Task: estimate the r²SCAN result for Bi2FeO6Ru [#146] (+2% biaxial strain in the (0001) plane) (remark: doubtful: the average over energy may be far from the value at the Fermi level itself, and can even change the other way).
Answer: density of states within about 0.2 eV of the Fermi level 0.591 states/eV per atom

Task: estimate the SCAN result for SiTa [#65].
Answer: density of states within about 0.2 eV of the Fermi level 0.398 states/eV per atom and mean Fermi velocity 8.629 10⁵ m/s

Q: What does WC give for L10 FePt [P4/mmm] (+1.6% biaxial strain in the (001) plane)?
A: The volume is 13.8 Å³ per atom.
In experiments on unstrained FePt (P4/mmm), the volume is 13.70 Å³/atom (diffraction).

Task: estimate the SevenNet-0 (machine-learned potential) result for AlInO2Sn4 [#187] (remark: without LO-TO splitting).
Answer: top optical phonon 398 cm⁻¹